First-principles data

Within SevenNet-l3i5 (machine-learned potential), YInTeSe [R3m] is found to have a Voigt–Reuss–Hill shear modulus of 10.76 GPa, an isotropic Young's modulus in the Voigt–Reuss–Hill (VRH) scheme of 28.21 GPa, a second-order elastic constant C11 of 48.00 GPa, a second-order elastic constant C12 of 16.30 GPa, a second-order elastic constant C13 of 17.11 GPa and a second-order elastic constant C33 of 31.25 GPa.
spinel ZnCo2S4 was studied in PET-OMAD-S (machine-learned potential), where its atomic volume equals 15 A^3/atom.
Pb2CGe [P3m1] was studied in PW91 (remark: doubtful), where its density of states within about 0.2 eV of the Fermi energy equals 0.307 states/eV per atom.
Within r²SCAN, CaTiO3 [R3m] is found to have a calculated direct band gap of 3.293 eV. Measurements on CaTiO3 (orthorhombic perovskite, Pnma) find a smallest direct gap of 3.5 eV (Gamma-Gamma, approximate).
zinc-blende GaP [F-43m] (-1.2% biaxial strain in the (001) plane) was studied in GFN1-xTB (tight binding), where its strain energy equals 2.212 meV atom⁻¹ and its average in-plane stress (tensile positive) equals -1.343 GPa.
Ga3Al3As5Sb [Cm] (+2% (001) biaxial strain) was studied in PBE, where its calculated direct band gap equals 0.269 eV.
SnSi4 [Cm] (-0.5% (010) biaxial strain) was studied in GFN1-xTB (tight binding), where its atomic volume equals 23 A^3/atom.
brookite TiO2 [Pbca] (+3% biaxial (100) strain at constant perpendicular cell length) was studied in rigid-ion Morse (force field), where its strain energy equals 26.67 meV atom⁻¹ and its average in-plane stress (tensile positive) equals 12.09 GPa.
Within PET-MAD-S 1.6 (machine-learned potential), In8N5Sb3 [Pm] is found to have a K0 of 55 GPa.
Within PBEsol, FePtPdNi [Pmmm] is found to have a distance from iron to the furthest atom in its first coordination sphere of 2.685 Å.
Within PBE, Ba2CuS3 [P-6] (under 1.5 GPa) is found to have a magnetization M of 0.2 μ_B/atom.
Within PBE, Mo [Im-3m] (+2.4% biaxial strain in the (001) plane) is found to have an atomic volume of 16 A^3/atom. Measurements on unstrained Mo (Im-3m) find a volume of 15.58 Å³/atom (diffraction).